Computed values

| Formula | Space group | Case | Functional | Remark | Result | measured |
|---|---|---|---|---|---|---|
| Cd₃SbCl₃ | Pm | - | GGA-PBEsol | - | wavenumber of the lowest-lying optical phonon at the Brillouin zone centre (negative if imaginary) 24.50 cm^-1 | - |
| VMo5Sn2 | P-4m2 | - | MACE-MPA-0 (machine-learned potential) | - | bulk modulus B 233 GPa | - |
| Cs₂PbCl₄ | C2/m | - | GGA-PBEsol | - | average distance from the Cs site to its 7 nearest neighbors 3.501 Å | - |
| NbIrAgAl | P4₂/mmc | - | PET-OMat-S (machine-learned potential) | without LO-TO splitting | ω_max(Γ) 323 cm^-1 | - |
| Heusler TaCo₂Al | - | (110) biaxial strain, ε∥ = +2%, ε⊥ = 0 | GGA-PBEsol | doubtful | E(ε) − E(0) 15.02 meV atom⁻¹ | - |
| Sr₄AgCu₃ | Pmm2 | - | r²SCAN | - | mass per unit volume 4.621 g/cm3; mean NN distance 2.895 Å; a-axis length 4.454 Å; cell parameter along the b axis 4.505 Å; lattice parameter c 11.62 Å; average distance from the Ag site to its 2 nearest neighbors 2.676 Å | - |
| PtCuNi | P3m1 | - | r²SCAN | - | mass per unit volume 13.65 g/cm3; mean NN distance 2.537 Å; a-axis length 2.645 Å; lattice parameter c 12.75 Å; average distance from the Cu site to its 12 nearest neighbors 2.593 Å | - |
| Pt₂Cu₃Au₃ | Pm | Pm chemical order, 43% hetero-pairs | r²SCAN | doubtful: two programs disagree under PBEsol | 193 nm refractive index 1.467 | - |
| BaSr₃SeTe₃ | Amm2 | (010) biaxial strain, ε = +1% | mTASK | doubtful | conduction-band effective mass 0.39 m_0 | - |
| BaCa₂NP | P4/mmm | pressurized to 1.5 GPa | OFR2 | - | cell volume per atom 23.4 Å^3/atom | - |
| Ti3Mo5 | P4/mmm | -2.4% biaxial strain in the (110) plane | r²SCAN+SOC | - | density of states within about 0.2 eV of the Fermi energy 1.014 states/eV per atom; E(ε) − E(0) 13.70 meV atom⁻¹; avg. in-plane stress (+ = tension) -6.083 GPa | - |
| LiIn₂AsS₂ | I-4m2 | - | LDA | - | cell volume per atom 23.3 Å^3/atom | - |
| RuPd₄IrSi₃ | Amm2 | - | r²SCAN | - | calculated energy band gap 0.00 eV | - |
| SnGe4Se4Te | R3m | - | r²SCAN+rVV10 | - | conduction-band effective mass 0.36 m_0 | - |
| Mo₄Co₂NiRu | Pmm2 | - | SevenNet-0 (machine-learned potential) | - | enthalpy of formation -0.03 eV/atom | - |
| MgCo₂B₂ | I4/mmm | - | GGA-PBEsol | - | wavenumber of the lowest-lying optical phonon at the Brillouin zone centre (negative if imaginary) 246.8 cm^-1 | - |
| C₂₀H₈Cl₄N₂ | P2₁/c | - | rVV10 | - | cell volume per atom 11.6 Å^3/atom | volume = 11.88 Å³/atom (150 K, diffraction) |
| VW₈ | I4/mmm | - | r²SCAN | - | enthalpy of formation -0.05 eV/atom | - |
| WTa₃S₈ | P-6m2 | - | LDA | - | density of states within about 0.4 eV of the Fermi energy 0.494 states/eV per atom | - |
| Cu₂ZnSnSSe₃ | P1 | -1% [001] uniaxial strain | GGA-PBEsol | - | calculated energy band gap 0.00 eV | Cu2ZnSn(S0.25Se0.75)4 (alloy, kesterite, I-4): optical gap = 1.1 eV (film, solar cell absorber, S/(S+Se) ratio by EDS, external quantum efficiency) |
| Al₄B₃P₇ | Imm2 | - | PBE0-1/3 | - | calculated lowest direct bandgap 2.882 eV | - |
| gallium vanadate | Cmcm | - | r²SCAN | - | calculated energy band gap 3.50 eV | - |
| LiZnBN₂ | I-4m2 | - | GGA-PBEsol | - | hole effective mass (harmonic mean over directions) 0.851 m_0; Hill shear modulus 27.09 GPa; E_Hill 74.46 GPa; C11 134.2 GPa; C12 53.88 GPa | - |
| CuZnHgBSe₄ | I-4 | -1% [100] uniaxial strain | GGA-PBEsol | - | cell volume per atom 20.5 Å^3/atom | - |
| ThZrTiO₆ | Cm | - | HLE17 | - | calculated lowest direct bandgap 3.465 eV | - |
| Ca5Bi2O2 | P4/mmm | - | r²SCAN | - | absorption edge at α = 10 μm⁻¹ 1.860 eV; optical reflectivity at a wavelength of 589 nm 28.95 %; 589 nm refractive index 3.186; extinction coefficient k at 589 nm 0.644; 193 nm refractive index 1.332; extinction coefficient k at 193 nm 1.615 | - |
| RbCd4P2As | R-3m | - | GGA-PBEsol | - | calculated energy band gap 0.00 eV | - |
| zinc-blende mercury selenide | F-43m | - | LDA | - | cell volume per atom 28.0 Å^3/atom | volume = 28.07 Å³/atom (diffraction) |
| C₅FeTe₅ | C2/c | - | MS-PBEl | - | hole effective mass (harmonic mean over directions) 0.591 m_0 | - |
| CaZrN₂ | I-42d | - | r²SCAN | doubtful: the cell is unstable against strain in DFT | Hill shear modulus 24.32 GPa; E_Hill 65.59 GPa; C11 206.7 GPa; C12 72.76 GPa; C13 95.80 GPa; C33 69.72 GPa | - |
| W4NiGaS8 | F-43m | - | vdW-DF | - | density of states within about 0.4 eV of the Fermi energy 0.446 states/eV per atom | - |
| MgBe3SeTe3 | Amm2 | - | GAM | - | hole effective mass (harmonic mean over directions) 0.383 m_0 | - |